Simulation summary

With DFT-PBEsol, we obtain for Zn3PI3 in Pm an atomic volume of 28.9 Å^3/atom.
With DFT-HSE06, we obtain for AgHg2AlSe3S in Cm an atomic volume of 26.2 Å^3/atom.
Calculations on Na2LaSbTe4 in P2/m with PET-OMat-S (machine-learned potential) yield an atomic volume of 33.9 Å^3/atom.
Calculations on Sn2Pb2S2TeSe in Pm (-1.2% strain applied along the [100] axis) with DFT (LDA) yield an atomic volume of 26.5 Å^3/atom.
With optB88-vdW, we obtain for Li2InGaSe4 in I-4 (at 1.5 gigapascals) an atomic volume of 24.4 Å^3/atom.
With MACE-MPA-0 (machine-learned potential), we obtain for LuAlB2O6 in R-3 an atomic volume of 9.5 Å^3/atom.
Calculations on Sn2Se3 in R-3m with optB88-vdW yield an atomic volume of 26.7 Å^3/atom.
With PET-OMat-S (machine-learned potential), we obtain for Sr4Se3S in Pm-3m an atomic volume of 30.5 Å^3/atom.
With DFT-r2SCAN, we obtain for SrGe2Te3 in P-3m1 an atomic volume of 30.4 Å^3/atom.
With PET-OMAD-S (machine-learned potential), we obtain for lithium thiophosphate in P-43m an atomic volume of 26.2 Å^3/atom.
Calculations on SrFeCoP2 in I-4m2 with MACE-MPA-0 (machine-learned potential) yield an atomic volume of 16.4 Å^3/atom.
With r2SCAN+rVV10, we obtain for BaPt2Sn2 in I4/mmm an atomic volume of 24.9 Å^3/atom.
Experiment gives MgGa (I41/a) a volume of 19.16 Å³/atom (diffraction). With DFT-PBEsol, we obtain for MgGa in P-6m2 an atomic volume of 19.2 Å^3/atom.
When SiP (Cmc21) is measured, the volume is 20.64 Å³/atom (293 K, diffraction). With PET-MAD-S 1.6+D3(BJ) (machine-learned potential), we obtain for silicon phosphide in C2/m an atomic volume of 20.1 Å^3/atom.
Experimentally, BNbO4 (I41/amd) has a volume of 8.81 Å³/atom (diffraction). With DFT-PBEsol, we obtain for BNbO4 in F-43m an atomic volume of 18.2 Å^3/atom.
Calculations on ZrTiVO in Immm with DFT (LDA) yield an atomic volume of 13.3 Å^3/atom.
With DFT-HSE06, we obtain for Li5Pt in P-62m an atomic volume of 15.3 Å^3/atom.
With BEEF-vdW, we obtain for Y2In2Se3S3 in Cm an atomic volume of 29.0 Å^3/atom.
Calculations on Ni3Au3Pd2 in C222 with PET-OMat-S (machine-learned potential) yield an atomic volume of 14.7 Å^3/atom.
With DFT-r2SCAN, we obtain for CoSn in P21/m an atomic volume of 15.8 Å^3/atom.
With HISS, we obtain for Ti3WCo2 in P4/mmm an atomic volume of 13.8 Å^3/atom.
Calculations on Y4GaPS2 in P2/m with DFT (LDA) yield an atomic volume of 21.1 Å^3/atom.
Calculations on NaLiNi2O4 in P-1 with PET-OMat-S (machine-learned potential) yield an atomic volume of 9.5 Å^3/atom.
Calculations on Ti3Cu2 in I4/mmm with DFT-HSE06 yield an atomic volume of 14.9 Å^3/atom.
Calculations on LiScSn2O6 in R3 (+2.4% uniaxial strain along [0001]) with rigid-ion Morse (force field) yield an atomic volume of 11.7 Å^3/atom.
Calculations on Ti2InN in R3m with DFT-PBEsol yield an atomic volume of 14.0 Å^3/atom.
With DFT-r2SCAN, we obtain for AlGaSe5 in I-4 an atomic volume of 25.3 Å^3/atom.
Calculations on CsK3Ag2As2 in Pm with DFT-PBEsol yield an atomic volume of 30.7 Å^3/atom.
Calculations on InGa3AsSb3 in P3m1 with DFT-r2SCAN yield an atomic volume of 28.9 Å^3/atom.
With DFT-PBEsol, we obtain for Re2CoSn3 in Cmmm an atomic volume of 19.0 Å^3/atom.
Calculations on GaAlN2 in R-3m with DFT-PBEsol yield an atomic volume of 8.9 Å^3/atom.
In experiments on GaP (F-43m), the volume is 20.24 Å³/atom (diffraction). Calculations on zincblende gallium phosphide in F-43m with PET-OMAD-S (machine-learned potential) yield an atomic volume of 20.1 Å^3/atom.